Calculated properties

crystal & symmetry & system & experimental value & theory & remark & highest zone-center phonon [cm⁻¹] \\
\hline
H$_2$ZnO$_2$ & - & free-standing 2D crystal, biaxial in-plane strain ε = +0.5% & - & r²SCAN & without LO-TO splitting & 3865 \\
cubic cadmium zirconate (CdZrO$_3$) & Pm$\bar{3}$m, no. 221 & - & - & r²SCAN & without LO-TO splitting & 624 \\
trigonal Cd$_2$STe & P3m1, no. 156 & - & - & GGA-PBE & without LO-TO splitting & 242 \\
SnGe2Si7 & R3m & - & - & PET-MAD-S 1.6 (machine-learned potential) & without LO-TO splitting & 494 \\
hexagonal boron arsenide (BAs) & P6$_3$/mmc, no. 194 & (0001) in-plane biaxial strain of -1% & unstrained BAs (zinc blende, F-43m): highest zone-centre phonon 698 cm⁻¹ (single crystal, 294 K, Raman spectroscopy) & r²SCAN+rVV10 & without LO-TO splitting & 872 \\
tetragonal Rb$_2$KNbO$_8$ (rubidium potassium niobium oxide) & I$\bar{4}$2m, no. 121 & - & - & MACE-MPA-0 (machine-learned potential) & without LO-TO splitting & 839 \\
rhombohedral ScInN$_2$ (scandium indium nitride) & R$\bar{3}$m, no. 166 & external pressure of 2 GPa & - & GGA-PBE & without LO-TO splitting & 571 \\
alpha-titanium nitride bromide & Pmmn, no. 59 & (001) in-plane biaxial strain of +0.75% & - & LDA & without LO-TO splitting & 652 \\